Calculated properties

rhombohedral AuPt<sub>4</sub> (space group R-3m)
functional: PET-OMAD-S (machine-learned potential)
heat of formation: 0.02 eV per atom

double half-Heusler InNi<sub>2</sub>SbTi<sub>2</sub>
functional: HISS
hole effective mass m<sub>h</sub>* harmonically averaged over directions: 0.721 m_e
polycrystalline shear modulus in the Voigt-Reuss-Hill approximation: 77.02 GPa
Hill Young's modulus E<sub>H</sub>: 196.7 GPa
c<sub>11</sub>: 255.0 GPa
c<sub>12</sub>: 92.24 GPa
c<sub>13</sub>: 93.99 GPa

LuScIn2N4 (space group P2/m)
functional: DFT-HSE06
theoretical direct band gap: 3.173 eV

monoclinic H<sub>6</sub>KNa<sub>4</sub>Rb (space group C2/m)
functional: MACE-MPA-0 (machine-learned potential)
transverse sound velocity v<sub>t</sub> of the polycrystalline aggregate: 2.413 km s⁻¹
Θ<sub>D</sub> (elastic): 304.8 K

rhombohedral Be<sub>2</sub>MgSe<sub>5</sub>Zn<sub>2</sub> (space group R3m), on the lattice of MgBe2Zn2S5
functional: DD-r²SCANH
theoretical band gap: 3.56 eV

KCuO (space group I4/mmm)
functional: DFT-PBEsol
V/N: 19.3 Å^3/atom
experimental value: volume = 19.82 Å³/atom (diffraction)

monoclinic Ag<sub>3</sub>NbS<sub>2</sub>Te<sub>2</sub> (space group C2)
functional: DFT-HSE06
theoretical direct band gap: 1.192 eV
hole effective mass m<sub>h</sub>* harmonically averaged over directions: 0.722 m_e

Sr2RuAgSi2 (space group P-4m2)
functional: WC
average DOS within approximately ±0.2 eV of the Fermi level: 0.526 states/eV per atom

Ba2SrO3 (space group Cmcm)
functional: DFT (LDA)
V/N: 18.2 Å^3/atom

trigonal C<sub>6</sub>Hf<sub>2</sub>Ta<sub>3</sub>V (space group P-3m1)
functional: DFT-r2SCAN
heat of formation: -0.85 eV per atom

tetragonal As<sub>2</sub>BaPt<sub>2</sub> (space group I4/mmm)
functional: DFT-PBEsol
c<sub>33</sub>: 144.7 GPa
c<sub>44</sub>: 40.92 GPa
Drude plasma energy ħω_p averaged over directions: 5.144 eV
basal-plane Drude plasma energy ħω_p: 5.637 eV
directionally averaged resistivity–mean free path product: 13.00 10⁻¹⁶ Ω m²
ρλ figure of merit for basal-plane transport: 11.43 10⁻¹⁶ Ω m²

orthorhombic MoTi (space group Cmmm)
functional: DFT-PBEsol
compression modulus: 190 GPa

orthorhombic Mo<sub>7</sub>Ti (space group Cmmm)
functional: r²SCAN+D3(BJ)-ATM
average DOS within approximately ±0.2 eV of the Fermi level: 0.469 states/eV per atom

orthorhombic CdIn<sub>3</sub>Rh<sub>2</sub> (space group Fmmm)
functional: TPSS
remark: doubtful: it includes the strain energy of another functional's geometry
heat of formation: -0.27 eV per atom

Pd2Te2SeS (space group #6)
functional: DFT-PBEsol
longitudinal wave velocity of the polycrystalline aggregate: 3.806 km s⁻¹
transverse sound velocity v<sub>t</sub> of the polycrystalline aggregate: 1.883 km s⁻¹
Θ<sub>D</sub> (elastic): 229.4 K

hexagonal BCY (space group P-6m2)
functional: DFT-PBEsol
V/N: 10.4 Å^3/atom